DFT results

Crystal & Space group & Case & Functional & Volume [Å3/atom] & measured \\
\hline
Ag₂MnSe₃S & P6₃/mmc & - & r²SCAN+rVV10 & 21.6 & - \\
SiSe3 & Cc & - & r²SCAN+rVV10 & 27.4 & - \\
W₂MoO₇ & P1 & - & r²SCAN+U+rVV10 & 11.7 & - \\
orthorhombic FeGaO3 & Pna21 & - & DFT-HSE06 & 10.4 & - \\
Zr₆MnRu₃Ga₂O₂ & R-3m & - & DFT-r2SCAN & 15.6 & - \\
Ag2Zn2O3(O2) & C2 & - & r²SCAN+rVV10 & 13.0 & - \\
AgMn₂AlTe₄ & I-4 & - & r²SCAN+rVV10 & 30.5 & - \\
RhNbF₈ & C2/m & - & r²SCAN+rVV10 & 12.3 & - \\
ScHf₂ZrTaC₅ & R3m & - & DFT-r2SCAN & 12.3 & - \\
HfO2 & Pbcn & no spin & DFT-r2SCAN & 12.2 & HfO2 (P21/c): volume 11.53 Å³/atom (diffraction) \\
rubidium niobate & R3m & - & DFT-r2SCAN & 13.7 & RbNbO3 (P-1): volume 17.27 Å³/atom (diffraction) \\
ordered Hg₀.₂₅Zn₀.₇₅S & Pmn2₁ & - & DFT-r2SCAN & 21.0 & - \\
Bi₂TaO₅ & P2/c & - & r²SCAN+rVV10 & 15.1 & - \\
Mg₂SnMoSe₆ & R-3m & - & r²SCAN+rVV10 & 25.2 & - \\
TaReB & Ima2 & - & DFT-r2SCAN & 12.5 & - \\
TiRuO₃ & R3c & - & r²SCAN+U & 10.3 & - \\